Computed values

r2SCAN+rVV10 run on SD-Li2PO2N, (100)-oriented surface finished: E_vac − E_CBM (semilocal DFT) = -1.24 eV, semilocal ionization energy = 5.29 eV
r²SCAN run on Co2 Sc5 (No. 15), (30-1)-oriented surface, spin polarization neglected finished: vacuum work function = 3.12 eV
HSE run on In24 O56 Sb1 V7 (No. 42) finished: computed band gap = 2.85 eV
r²SCAN run on N4 Zr3 (No. 62), spin polarization neglected finished: volume per atom = 11.8 Å³/atom; vs experiment: N4 Zr3 (I-43d): volume = 10.94 Å³/atom (diffraction)
r²SCAN run on Ge1 Sc2 Te4 (No. 12), neutral vacant tellurium site, under tellurium-rich conditions finished: defect formation energy = 2.73 eV
r2SCAN+U run on CuMg2V2O8 (P21/c), (10-1) surface finished: surface energy σ = 0.94 J m⁻²
r2SCAN+U run on Gd1 Ni1 O2 (No. 12) finished: degree of elongation of the equilibrium particle shape = 1.35, flatness of the minimum-surface-energy crystal shape = 1.02, percentage of total facet area from the dominant form in the equilibrium morphology = 54 %, weighted surface energy of the Wulff shape = 0.78 J m⁻², formation energy of a 5 nm nanoparticle = -2.281 eV per atom, equilibrium morphology sphericity = 0.84
r2SCAN+rVV10 run on N2 Sc1 Zr1 (No. 123) finished: G = 182 GPa, tensile modulus = 439 GPa
r²SCAN run on Fe4 Si7 Ta4 (No. 139), (301)-oriented surface finished: vacuum work function = 4.62 eV
r²SCAN run on Ag2 Dy1 In1 (No. 225) finished: formation enthalpy = -0.42 eV per atom
r2SCAN+rVV10 run on LuNi2Ge2 (I4/mmm) finished: density ρ = 9.54 g cm⁻³, signed distance to the hull of all other phases (positive above) = -25 meV per atom, E_coh per atom = 5.18 eV per atom, DOS(E_F) = 0.59 per eV per atom
r²SCAN run on Ag2CdGeTe2Se2 (C2), (100) surface (remark: on (100), next to Ag and Se) finished: r2SCAN E_act for surface dissociation of H2 (gas-phase initial state) = 1.637 eV, adsorption energy ΔE_ads of H2 dissociated into neighboring fragments, calculated with r2SCAN = 1.49 eV, E_TS for H2 dissociation in r2SCAN = 1.64 eV